PBEsol run on beta-TaNO in P2_1/c, no. 14, at 10 GPa finished: volume = 10.2 Å³ per atom; vs experiment: TaNO (P21/c) at ambient pressure: volume = 10.66 Å³/atom (diffraction)
r2SCAN run on CaAg6Ge2 in P4/mmm, no. 123, +2% biaxial strain in the (001) plane finished: volume = 19.4 Å³ per atom
MACE-MPA-0 (machine-learned potential) run on Li2SOH2 in P1, no. 1, P1 order with 58% unlike pairs finished: volume = 12.0 Å³ per atom
PBEsol run on Zr2TiCo3Cu6 in Fmmm, no. 69, -0.8% biaxial strain in the (001) plane finished: volume = 12.7 Å³ per atom